Crystal, Space group, Case, Theory, Remark, Result, observed
ZrHf2GeO8, "Pmm2, No. 25", -, r²SCAN, doubtful, formation energy from the elements -3.2 eV atom⁻¹, -
HfSn2SiO8, "Pmmm, No. 47", -, MACE-MPA-0 (machine-learned potential), -, volume per atom 12 Å3/atom, -
caesium magnesium chloride, "P63/mmc, No. 194", "(10-10) slab, 18.7 Å thin film", PBE0@PBE, -, calculated energy gap 7.2 eV, bulk CsMgCl3 (P63/mmc): band gap 8.5 eV
L21 Co2FeSi, -, "iron-site manganese, sublattice concentration 1/8", GGA-PBEsol, -, cell length a 5.553 Å; average of the 8 shortest interatomic distances from the doping site 2.424 Å; atomic volume change ΔΩ/Ω0 0.222 %, -
TlGaSeTe, P-3m1, "sheet, 1 layer", PET-OMat-S (machine-learned potential), doubtful: it includes the strain energy of another functional's geometry, formation energy from the elements -0.2 eV atom⁻¹, -
Hf4ZrTiN4, "Pm, No. 6", -, GGA-PBEsol, -, formation energy from the elements -1.6 eV atom⁻¹, -
K2Hg2BiSb, "P-6m2, No. 187", "neutral mercury-on-bismuth antisite defect, periodic cell with 24 atoms", PBE+D4, doubtful, net spin magnetization integrated over the cell 0.000 μB; largest atomic spin magnetic moment 0.000 μB, -
R8 Ge, R-3, "(10-10) surface, 3.6 Å film, hydrogen-capped", r²SCAN, doubtful: it includes the strain energy of another functional's geometry, excess energy per unit surface area vs. the bulk and free H2 molecules 0.189 J/m^2, -